Simulation summary

Within HSE06@PBE, MgGa2GeN4 [Pmm2] (-1% biaxial strain in the (001) plane) is found to have a calculated smallest direct gap of 2.409 eV.

Within PBEsol, Ba2LaTaO6 [P4/mmm] is found to have a density of 7.019 g/cm3, an average nearest-neighbour interatomic distance of 2.265 Å, a length of lattice vector a of 4.328 Å, a c of 8.723 Å and an average La-site bond length (6 nearest neighbors) of 2.261 Å.

BaHfInSi2 [Cmmm] (1 GPa) was studied in PBE, where its length of lattice vector a equals 10.86 Å, its lattice parameter b equals 11.44 Å, its c equals 3.878 Å, its density equals 6.710 g/cm3, its average nearest-neighbour interatomic distance equals 2.765 Å and its minimum first-shell coordination distance d_min of Si equals 2.346 Å.

Within MACE-MPA-0 (machine-learned potential), LiCa2GaO4 [P4/mmm] is found to have a formation enthalpy of -2.26 eV per atom.

Within PBE, CoPdNi2 [Pmm2] (-2.4% (010) biaxial strain) is found to have a magnetic moment of 0.86 Bohr magnetons per atom.

LaGdCuO4 [I4mm] (+0.75% (001) biaxial strain) was studied in PBE, where its out-of-plane strain ε⊥ for the (001) orientation equals -0.408 %.

CaO2 [I4/mmm] (fixed SrO2 cell) was studied in GLLB-SC (remark: doubtful), where its orientationally averaged effective hole mass (harmonic average) equals 2.681 m_0.

ordered Hf0.8Ti0.2N [I4/mmm] was studied in r2SCAN, where its density equals 12.36 g/cm3, its average nearest-neighbour interatomic distance equals 2.202 Å, its length of lattice vector a equals 3.156 Å, its c equals 22.45 Å and its average Ti-site bond length (6 nearest neighbors) equals 2.229 Å.

CdHg3S3Te [Pmm2] was studied in PET-OMat-S (machine-learned potential) (remark: without LO-TO splitting), where its maximum zone-center phonon frequency (no LO-TO splitting) equals 186 cm⁻¹.

Within PBE, Mg2GeSiO6 [R3] is found to have a CBM effective mass of 0.39 m_0.

Zn4SSeTe2 [P-42m] was studied in LDA, where its CBM effective mass equals 0.10 m_0.

tetragonal BaTiO3 [P4mm] (+1% (100) biaxial strain) was studied in WC, where its mean atomic volume equals 12.9 Å³ per atom. In the lab, unstrained BaTiO3 (P4mm) shows a volume of 12.81 Å³/atom (298 K, diffraction).

SrCoOTe [Cmcm] was studied in r2SCAN (remark: doubtful), where its spin polarization around the Fermi energy equals -38.10 %.

Within SCAN, LiAg [R-3m] is found to have a density of states within about 0.2 eV of the Fermi energy of 0.309 states/eV per atom and a mean Fermi velocity ⟨vF⟩ of 10.89 10⁵ m/s.

TiSi [Cmmm] was studied in SCAN (remark: doubtful: it includes the strain energy of another functional's geometry), where its formation enthalpy equals -0.51 eV per atom. When TiSi (Pnma) is measured, the formation enthalpy is -143 kJ/mol (mass spectrometry).

Within MACE-MPA-0 (machine-learned potential), hcp Sn [P63/mmc] is found to have a mean atomic volume of 27.5 Å³ per atom. In experiments on Sn (I41/amd), the volume is 27.06 Å³/atom (298 K, diffraction).

Ge3N4 [I-43d] was studied in PET-MAD-S 1.6 (machine-learned potential), where its mean atomic volume equals 11.2 Å³ per atom.

Bi3Te2O [P-3m1] was studied in HSE06, where its calculated Eg equals 0.00 eV.

Sr2TiSnO6 [P4/mmm] was studied in PBEsol, where its formation enthalpy equals -2.75 eV per atom.

Ti2TaNb2N5 [C2/m] (+2% (010) biaxial strain) was studied in SevenNet-l3i5 (machine-learned potential), where its energy difference ΔE with respect to the unstrained lattice equals 10.30 meV/atom and its average in-plane stress (tensile positive) equals 8.098 GPa.

ordered ZnS0.5Se0.5 [P3m1] (-1% (0001) biaxial strain) was studied in PBE, where its energy difference ΔE with respect to the unstrained lattice equals 2.184 meV/atom and its average in-plane stress (tensile positive) equals -1.362 GPa.

Within SevenNet-0 (machine-learned potential), Sc8P3I3 [C2/m] (ε_[001] = -0.5%, uniaxial) is found to have a mean atomic volume of 24.1 Å³ per atom.

Within PBE, SrTaNb2O6 [Amm2] (ε_[001] = +0.8%, uniaxial) is found to have a density of states within about 0.2 eV of the Fermi energy of 0.299 states/eV per atom.

Within WC, Au2In2SnSb [Pmm2] is found to have a density of states within about 0.4 eV of the Fermi energy of 0.388 states/eV per atom.

MgHfSi2O7 [C2] was studied in PBE, where its CBM effective mass equals 0.62 m_0.

Within PBEsol, HfTaNi6 [P-6m2] (+1% (11-20) biaxial strain) is found to have a mean atomic volume of 12.3 Å³ per atom.

In4NP2Sb [P-4m2] was studied in revTPSS (remark: doubtful), where its density of states within about 0.2 eV of the Fermi energy equals 0.073 states/eV per atom.

Within LDA, ordered W0.5Mo0.5O3 [P4/mmm] (remark: doubtful: the gap is so narrow that the bands may be crossed or inverted) is found to have a calculated smallest direct gap of 0.128 eV.

ZnSn2GeO4 [Cm] (at 8 GPa) was studied in rev-vdW-DF2, where its largest Sn–ligand distance in the first coordination shell equals 2.310 Å and its volume change equals -11.96 %.

Cd6PAs3 [R-3m] was studied in SevenNet-0 (machine-learned potential) (remark: without LO-TO splitting), where its maximum zone-center phonon frequency (no LO-TO splitting) equals 178 cm⁻¹.

Within LDA, Ti3V2CN4 [R-3m] (ε_[11-20] = +1.2%, uniaxial) is found to have a mean atomic volume of 8.9 Å³ per atom.

Fe3Pt2Mn3 [P-4m2] was studied in PBE (remark: not the ground state; doubtful), where its density of states within about 0.2 eV of the Fermi energy equals 1.126 states/eV per atom.